First-principles data

We ran HSE on tetragonal TiAmSrO4 (space group I4mm) and found that its highest Am on-site moment magnitude within atom-centered spheres is 6.07 Bohr magnetons. When orthorhombic AgRb2CsF5 (space group Immm) is calculated with HSE, the highest Ag on-site moment magnitude within atom-centered spheres is 0.63 Bohr magnetons. When orthorhombic CoBaO2Cl (space group Cmcm) is calculated with HSE, the highest Co on-site moment magnitude within atom-centered spheres is 1.72 Bohr magnetons. When triclinic MoZnLa2O6 (space group P-1) is calculated with HSE, the highest Mo on-site moment magnitude within atom-centered spheres is 1.04 Bohr magnetons. We ran HSE on tetragonal TaMnMgO6 (space group P4_2nm) and found that its highest Mn on-site moment magnitude within atom-centered spheres is 2.54 Bohr magnetons and its highest O on-site moment magnitude within atom-centered spheres is 0.34 Bohr magnetons. When monoclinic NiTl2Li3O6 (space group C2/m) is calculated with HSE, the highest Ni on-site moment magnitude within atom-centered spheres is 0.89 Bohr magnetons. When double perovskite TiCoLa2O6 is calculated with HSE, the highest Co on-site moment magnitude within atom-centered spheres is 2.62 Bohr magnetons. Experimentally, it has an ordered moment of 2.88 μB (for Co, 1.5 K, neutron powder diffraction). We ran HSE on monoclinic NpCrCl6 (space group C2/m) and found that its highest Np on-site moment magnitude within atom-centered spheres is 3.64 Bohr magnetons and its highest Cr on-site moment magnitude within atom-centered spheres is 2.82 Bohr magnetons. When trigonal Tc2NiLiO8 (space group P-3m1) is calculated with HSE, the highest Ni on-site moment magnitude within atom-centered spheres is 1.67 Bohr magnetons and the highest Tc on-site moment magnitude within atom-centered spheres is 0.21 Bohr magnetons. We ran HSE on tetragonal SnCrMg30O32 (space group P4/mmm) and found that its highest Cr on-site moment magnitude within atom-centered spheres is 3.04 Bohr magnetons. We ran HSE on trigonal V2IrSrO8 (space group P-3m1) and found that its highest Ir on-site moment magnitude within atom-centered spheres is 0.48 Bohr magnetons. We ran HSE on KUCl5 (space group C2/c) and found that its highest U on-site moment magnitude within atom-centered spheres is 1.86 Bohr magnetons. When tetragonal Mn2Yb2RaO7 (space group I4/mmm) is calculated with HSE, the highest Mn on-site moment magnitude within atom-centered spheres is 3.48 Bohr magnetons and the highest Yb on-site moment magnitude within atom-centered spheres is 0.98 Bohr magnetons. We ran HSE on Hg2MnCl6 (space group C2/m) and found that its highest Mn on-site moment magnitude within atom-centered spheres is 4.52 Bohr magnetons. We ran HSE on orthorhombic In2MnSbO8 (space group Cmmm) and found that its highest Mn on-site moment magnitude within atom-centered spheres is 2.59 Bohr magnetons and its highest O on-site moment magnitude within atom-centered spheres is 0.36 Bohr magnetons. We ran HSE on cubic SnCu3Ba4O9 (space group Pm-3n) and found that its highest Cu on-site moment magnitude within atom-centered spheres is 0.66 Bohr magnetons. When rhombohedral Pb2AgTeO6 (space group R3) is calculated with HSE, the highest O on-site moment magnitude within atom-centered spheres is 0.18 Bohr magnetons and the highest Pb on-site moment magnitude within atom-centered spheres is 0.15 Bohr magnetons. When hexagonal Sc4AuC2Bi (space group P-6m2) is calculated with HSE, the highest Sc on-site moment magnitude within atom-centered spheres is 0.13 Bohr magnetons. When Cs2KUBr6 (space group Fm-3m) is calculated with HSE, the highest U on-site moment magnitude within atom-centered spheres is 2.77 Bohr magnetons. We ran HSE on triclinic Ag4LiF7 (space group P1) and found that its highest Ag on-site moment magnitude within atom-centered spheres is 0.57 Bohr magnetons and its highest F on-site moment magnitude within atom-centered spheres is 0.12 Bohr magnetons. When Mo2Br8Cl (space group C2/m) is calculated with HSE, the highest Mo on-site moment magnitude within atom-centered spheres is 1.22 Bohr magnetons. We ran HSE on triclinic Cr3H9S2O15 (space group P1) and found that its highest Cr on-site moment magnitude within atom-centered spheres is 2.43 Bohr magnetons. We ran HSE on Tutton salt Cs2Ni(SO4)2·6H2O and found that its highest Ni on-site moment magnitude within atom-centered spheres is 1.75 Bohr magnetons. When trigonal VMg2Tl3F9 (space group P-3m1) is calculated with HSE, the highest V on-site moment magnitude within atom-centered spheres is 2.31 Bohr magnetons. We ran HSE on CsNaMoBr6 (space group P312) and found that its highest Mo on-site moment magnitude within atom-centered spheres is 1.52 Bohr magnetons. When C10H12CuN6S2 (space group P21/c) is calculated with HSE, the highest Cu on-site moment magnitude within atom-centered spheres is 0.74 Bohr magnetons. We ran HSE on szmikite (MnSO4·H2O) and found that its highest Mn on-site moment magnitude within atom-centered spheres is 4.26 Bohr magnetons. We ran HSE on rhombohedral BaRhB2O6 (space group R-3) and found that its highest Rh on-site moment magnitude within atom-centered spheres is 0.56 Bohr magnetons. We ran HSE on trigonal WLiKBr6 (space group P-31c) and found that its highest W on-site moment magnitude within atom-centered spheres is 1.35 Bohr magnetons. When monoclinic FeCaF4 (space group C2/c) is calculated with HSE, the highest Fe on-site moment magnitude within atom-centered spheres is 3.45 Bohr magnetons. We ran HSE on monoclinic C14H8CuN4S2 (space group C2/c) and found that its highest Cu on-site moment magnitude within atom-centered spheres is 0.75 Bohr magnetons. When trigonal Tb2CeN3 (space group P-3m1) is calculated with HSE (remark: 4f moments left out), the highest Ce on-site moment magnitude within atom-centered spheres is 0.81 Bohr magnetons.